Computed values

Compound, Space group, experiment, Theory, Remark, ΔHf [eV per atom]
MoTe2, No. 187, "MoTe2 (P21/m): formation enthalpy = -84 kJ/mol (powder, 298.15 K, quoted from O'Hare and Hope)", rVV10, -, -0.2
Sn2GeS2Se4, No. 156, -, r2SCAN+D3(BJ), -, -0.4
LuTi2Ga4, No. 139, -, r2SCAN+SOC, -, -0.6
Cd2Zn4Se4STe, No. 1, -, PET-MAD-S 1.6 (machine-learned potential), -, -0.8
Sn3Si4, No. 166, -, optPBE-vdW, doubtful: it includes the strain energy of another functional's geometry, 0.2
TiReSi, No. 189, -, DFT-LDA, -, -0.8
La6BiSe12, No. 148, -, hybrid DFT (HSE06), -, -1.8
Pt3In4, No. 65, -, WC, doubtful: it includes the strain energy of another functional's geometry, -0.4
Al7GaP3As4Sb, Pm, -, DFT (r2SCAN), -, -0.6
PbZnTe2, No. 156, -, rVV10, -, -0.2
HfTi3O8, P2/m, -, optB86b-vdW, doubtful: it includes the strain energy of another functional's geometry, -3.4
cubic antiperovskite Mn3InN, -, -, MS2, -, -0.2
HfZr2, P-62m, -, DFT (r2SCAN), -, 0.0
BaZn3Al, No. 107, -, hybrid DFT (HSE06), -, -0.2
Zr2AgZn, No. 123, -, DFT (PBEsol), -, -0.2
ScZrRuRh, No. 216, -, MS-B86bl, -, -0.8
MgScHf, No. 129, -, DFT (PBEsol), -, 0.0
HgAlSI, No. 156, -, DFT (PBEsol), doubtful: it relaxed to a cell whose proportions differ from the given one's by over 8%, -0.6
BaCu2Se2, No. 164, -, SevenNet-0 (machine-learned potential), -, -0.8
Ca3Y2LuRh6, No. 65, -, optB88-vdW, doubtful: it includes the strain energy of another functional's geometry, -0.7
ordered Cs0.25K0.75Cl, No. 65, -, DFT (PBEsol), -, -2.0
Sc6RhP2, No. 189, -, DFT (PBEsol), -, -0.9
ordered KAl0.5Ga0.5Se2, No. 82, -, LAK, -, -1.2
Ba2Cu2SSe2, No. 12, -, vdW-DF-cx, -, -1.3
TiNb5C3, R3, -, r2SCAN+SOC, -, -0.6
SnGe2C2, Imm2, -, DFT (r2SCAN), -, 1.1
HfCuSn, No. 187, -, r2SCAN-L, -, -0.2
Sr2ScRuO6, No. 225, -, hybrid DFT (HSE06), not the ground state, -2.6
TaPt5, No. 65, -, PET-OMat-S (machine-learned potential), -, -0.6
ZrInZn2, No. 119, -, SCAN, -, -0.1
Y4Hf3ZrSb4, C2/m, -, PET-OMat-S (machine-learned potential), -, -0.8
Hg4CdS3Se2, I4mm, -, DFT (PBEsol), -, -0.2